Computed values

[DFT (PBEsol)] Hf5Hg [P4/mmm, tetragonal] (remark: without LO-TO splitting): highest Γ-point phonon frequency = 140 cm-1
[r2SCAN meta-GGA] CLaNi2P [Cmcm, orthorhombic], at the lattice parameters of LaNi2PN: DOS within ~0.2 eV of E_F = 0.674 states/eV per atom
[r2SCAN meta-GGA] Ga3ScSe4Te2 [C2, monoclinic]: average volume per atom = 25.7 A^3/atom
[DFT (PBEsol)] Ag2RaS4Si [I-42m, tetragonal]: elastic stiffness coefficient c13 = 42.25 GPa, elastic stiffness coefficient c33 = 57.34 GPa, elastic stiffness coefficient c44 = 17.70 GPa, Poisson's ratio (Voigt–Reuss–Hill average) = 0.370, longitudinal wave velocity of the polycrystalline aggregate = 3.788 km/s, speed of sound (shear waves, polycrystal) = 1.722 km/s
[DFT (PBEsol)] Cu2Se2Sr [I4/mmm, tetragonal] (remark: doubtful): ε_s = 25.9
[r2SCAN meta-GGA] Mg2Si2P3Bi [C2]: avg. NN distance at the Bi site (4 neighbors) = 2.729 Å
[HSE06 hybrid DFT] CaLaRuCu [Amm2]: K_0 = 54 GPa
[r2SCAN meta-GGA] Al2SSe3Sn2 [Fmm2, orthorhombic], under uniaxial strain of -3% in the [010] direction: DOS within ~0.2 eV of E_F = 0.235 states/eV per atom, energy relative to the unstrained structure = 2.235 meV/atom, σ (uniaxial, tension positive) = -1.037 GPa
[MS1] Al2As3B3Sb2 [Imm2, orthorhombic] (remark: doubtful: it includes the strain energy of another functional's geometry): formation energy = 0.12 eV per atom
[MACE-MPA-0 (machine-learned potential)] BaEuGe4Ir2Ru2 [C222, orthorhombic]: formation energy = -0.59 eV per atom
[optPBE-vdW] NbTa2W3 [Cmm2]: formation energy = -0.03 eV per atom
[PET-OMAD-S+D3(BJ) (machine-learned potential)] Cd2STe4Zn3 [R3m, rhombohedral]: K_0 = 52 GPa
[SevenNet-0 (machine-learned potential)] GaInSSe [R3m, rhombohedral]: lowest zone-centre optic mode frequency (negative when imaginary) = 43.98 cm-1
[HSE06 hybrid DFT] BaClF [P4/nmm, tetragonal], at the lattice parameters of EuFCl: lowest zone-centre optic mode frequency (negative when imaginary) = 86.65 cm-1
[DFT (PBEsol)] GaMgRh2 [Fm-3m, cubic], at the lattice parameters of MgRh2Si: theoretical energy band gap = 0.00 eV
[r2SCAN meta-GGA] ZrIrSb [F-43m]: D_calc = 10.60 g/cm³, mean nearest-neighbour distance = 2.742 Å, lattice parameter a = 6.331 Å, avg. NN distance at the Zr site (4 neighbors) = 2.742 Å [measured: a = 6.292 Å (polycrystal, 295 K, X-ray diffraction)]
[HSE06 hybrid DFT] C15 NbCr2 [Fd-3m], -1.6% uniaxial strain along [001] (remark: without LO-TO splitting): highest Γ-point phonon frequency = 417 cm-1
[r²SCAN+D3(BJ)-ATM] In2NTi2 [R-3m, rhombohedral]: DOS within ~0.2 eV of E_F = 0.524 states/eV per atom
[r2SCAN meta-GGA] Mg2Bi2S4BrCl [Cm]: lowest zone-centre optic mode frequency (negative when imaginary) = 37.95 cm-1, average ε_∞ = 6.175, orientationally averaged refractive index in the long-wavelength limit = 2.485
[r2SCAN meta-GGA] Cd3STe3Zn [Pmm2, orthorhombic]: average volume per atom = 30.7 A^3/atom
[HSE06 hybrid DFT] LaO8Ta2Y [P2, monoclinic], under biaxial strain of -1.2% in the (001) plane: theoretical energy band gap = 5.59 eV
[HSEsol] AuMgSr2 [Amm2, orthorhombic]: DOS within ~0.2 eV of E_F = 0.608 states/eV per atom, mean carrier speed at the Fermi energy = 4.676 10⁵ m/s
[DFT (PBEsol)] NiCuIn [F-43m]: DOS within ~0.2 eV of E_F = 0.523 states/eV per atom, mean carrier speed at the Fermi energy = 7.204 10⁵ m/s, direction-averaged ω_p = 7.039 eV, ⟨ρλ⟩ (orientational average) = 7.763 10⁻¹⁶ Ω m²
[Stillinger-Weber (force field)] S5TeZn6 [Cm, monoclinic], under uniaxial strain of +2% in the [010] direction: lowest zone-centre optic mode frequency (negative when imaginary) = 71.46 cm-1